Simulation summary

1. WB2 [R-3m]: PET-OMat-S (machine-learned potential) mean atomic volume 9.2 Å³ per atom [measured: WB2 (P6/mmm): volume = 8.03 Å³/atom (diffraction)]